Calculations on Pt3Hg3Sn2 in Pm with DFT-PBEsol yield a computed band gap of 0.0 eV. With PBE+U, we obtain for Co$_{2}$SbVO$_{6}$ in Cmcm a cell length a of 8.011 Å, a cell length b of 12.66 Å and a c-axis lattice parameter of 5.426 Å. With DFT-PBEsol, we obtain for VSe (vanadium(II) selenide) in Cmcm (under an applied pressure of 8 GPa) a cell length a of 3.669 Å, a cell length b of 5.656 Å, a c-axis lattice parameter of 5.958 Å, a ρ$_{calc}$ of 6.980 g/cm^3, a mean nearest-neighbour distance of 2.493 Å and a shortest V–X distance (X in the first shell) of 2.493 Å. With PBEsol+D3(BJ), we obtain for Sn2CuO3 in Cmm2 (remark: doubtful: it includes the strain energy of another functional's geometry) an E$_{form}$ of -1.0 eV atom⁻¹. Calculations on TiTaSnSe$_{6}$ in P3m1 (under an applied pressure of 4 GPa) with DFT (LDA) yield a computed band gap of 0.0 eV. Calculations on Ba2ZrTiO6 in Fm-3m with DFT-PBE (remark: without LO-TO splitting) yield a highest optical phonon frequency at Γ of 749 cm⁻¹. Calculations on ordered GaP$_{0.25}$As$_{0.75}$ in P3m1 with PW91 yield a CBM effective mass of 0.03 mₑ. Measurements on GaP0.25As0.75 (alloy, F-43m) find an electron mass of 0.15 m_e (5.7e+18 carriers per cm³, 300 K, n-type, reflectivity and Faraday rotation). Calculations on Gd$_{2}$Co$_{3}$Si$_{5}$ in Ibam with PBE+U yield a net magnetic moment μ of 1.5 μ_B/atom. With PBE+D3, we obtain for ZnGeN$_{2}$ (zinc germanium dinitride) in R3m a minimum optical phonon frequency ω$_{min}$ at the Γ point (imaginary modes negative) of 114.5 cm⁻¹. With DFT-PBE, we obtain for Mg$_{4}$Zn$_{3}$O$_{7}$ in R-3m ((0001) biaxial strain, ε = +1.2%) a m$_{h}$* (harmonic average over directions) of 1.352 mₑ, an energy relative to the unstrained structure of 2.935 meV atom⁻¹ and a direction-averaged in-plane stress σ$_{ip}$ (positive for tension) of 3.901 GPa. With hybrid DFT (HSE06), we obtain for LiCu$_{3}$O$_{2}$ in R-3m a computed band gap of 2.6 eV. Calculations on Mn2PdZn in P4/mmm (+0.5% biaxial strain in the (001) plane) with DFT-PBE yield an electronic DOS in a window of about ±0.4 eV centered on the Fermi energy of 0.805 states/eV per atom, a largest single-site spin moment (m$_{max}$) of 3.665 μB, an energy relative to the unstrained structure of 0.194 meV atom⁻¹ and a direction-averaged in-plane stress σ$_{ip}$ (positive for tension) of 0.178 GPa. With hybrid DFT (HSE06), we obtain for zincblende cadmium(II) sulfide ((001) biaxial strain, ε = -1%) a computed band gap of 1.8 eV. In the lab, unstrained CdS (sphalerite, F-43m) shows a band gap of 2.4 eV. Calculations on ε-iron monosilicide in P2$_{1}$3 with vdW-DF yield a volume per atom of 11 Å³/atom. Calculations on SnCSe$_{4}$ in C2 (under an applied pressure of 7.5 GPa) with TPSS yield a computed band gap of 0.0 eV. Calculations on tetragonal CsO2 in I4/mmm (-2% biaxial strain in the (001) plane) with SCAN yield a volume per atom of 22 Å³/atom. Experiment gives unstrained CsO2 (I4/mmm) a volume of 24.55 Å³/atom (diffraction). Calculations on cubic perovskite BaVO$_{3}$ with MACE-MPA-0 (machine-learned potential) yield a polycrystalline longitudinal sound velocity of 6.520 km/s, a transverse elastic wave velocity in the polycrystal of 3.383 km/s and a Debye temperature from elastic constants of 481.0 K. Calculations on orthorhombic silver(I) sulfate in Fddd (-3% (100) biaxial strain, out-of-plane dimension fixed) with DFT (r2SCAN) yield a computed minimum direct band gap of 2.004 eV. With DFT-PBE, we obtain for TiSiO4 in Cmmm (on the lattice of SiGeO4) a minimum optical phonon frequency ω$_{min}$ at the Γ point (imaginary modes negative) of 131.4 cm⁻¹. Calculations on 6H-carborundum with DFT-PBE yield a total-energy difference E − E_Cm of -583.4 meV atom⁻¹. With DFT-PBEsol, we obtain for NbRh in P4/mmm an E$_{form}$ of -0.4 eV atom⁻¹. With DFT-PBE, we obtain for Co$_{2}$NBr in P3m1 (remark: doubtful) a cell length a of 3.259 Å, a c-axis lattice parameter of 6.380 Å, a ρ$_{calc}$ of 5.994 g/cm^3 and a mean nearest-neighbour distance of 2.001 Å. Calculations on CsMnI$_{3}$ (cesium manganese triiodide) in P6$_{3}$/mmc ((0001) biaxial strain, ε = +1%) with DFT-PBEsol yield a largest single-site spin moment (m$_{max}$) of 4.319 μB. When unstrained CsMnI3 (P63/mmc) is measured, the ordered moment is 3.7 μB (powder, for Mn, neutron diffraction). With DFT-PBE, we obtain for PdNiSi in P-62m an electronic DOS in a window of about ±0.2 eV centered on the Fermi energy of 0.246 states/eV per atom.